First-principles data

With PBEsol, we obtain for NaTl₃ in Pm3̄m, No. 221 a lowest q = 0 optical phonon frequency ν_opt (minus sign if imaginary) of 43.78 cm^-1. With PW91, we obtain for B2 MgAg in Pm3̄m, No. 221 a mean atomic volume of 18 Å^3/atom. Experimentally, it has a volume of 18.00 Å³/atom (diffraction). Calculations on CuInS₂ in R3m, No. 160 with MS2 (remark: doubtful: it includes the strain energy of another functional's geometry) yield a heat of formation of -0.4 eV per atom. When CuInS2 (I-42d) is measured, the formation enthalpy is -222 kJ/mol (give or take 0.034, from 902 to 1,110 K, by Knudsen-cell mass spectrometry). With TPSS, we obtain for RuPtCu₂Al₈ in C222, No. 21 (-1.5% biaxial strain in the (001) plane) a density of states within about 0.4 eV of the Fermi energy of 0.411 states/eV per atom.